At the SevenNet-l3i5 (machine-learned potential) level, hexagonal GaN in P63/mmc (remark: doubtful: it includes the strain energy of another functional's geometry) shows a formation energy of -0.13 eV per atom. Experimentally, GaN (P63mc) has a formation enthalpy of -100 kJ/mol.